ordered In0.6Ga0.4As0.4Sb0.6 in C2, #5 by PET-MAD-S 1.6 (machine-learned potential) → volume per atom 29.8 Å³ per atom
MnC18N5H16O4 in P-1, #2, +3% uniaxial strain along [001] by r2SCAN+rVV10 → magnetization M 0.09 μ_B/atom
O6Pb2RuTa in P4/mmm, #123, -1% biaxial strain in the (110) plane by DFT (r2SCAN) → (110) out-of-plane strain 0.963 %
Sc2Cu in I4/mmm by DFT (PBEsol) → density of states within about 0.2 eV of the Fermi energy 1.536 states/eV per atom, ⟨vF⟩ 1.957 10⁵ m/s, Voigt–Reuss–Hill shear modulus 35.06 GPa, Young's modulus (Voigt–Reuss–Hill average) 90.84 GPa, elastic constant C11 110.8 GPa, elastic constant C12 57.83 GPa
C18H4F4N4S4 in P-1, at 2 GPa by rev-vdW-DF2 → calculated lowest direct bandgap 1.411 eV
BiRbSTe in R3m, #160 by DFT (r2SCAN) → average electron effective mass 0.19 mₑ
ordered Zr0.5Ti0.5TaN2 in Pmm2, #25, -2% biaxial strain in the (001) plane by DFT (LDA) → density of states within about 0.2 eV of the Fermi energy 0.356 states/eV per atom
O3Sc2 in Pbca, #61 by DFT (LDA) (remark: doubtful: it includes the strain energy of another functional's geometry) → heat of formation -4.02 eV/atom; vs observed: O3Sc2 (Ia-3): formation enthalpy = -1908 kJ/mol (298 K, Kubaschewski thermochemical tables)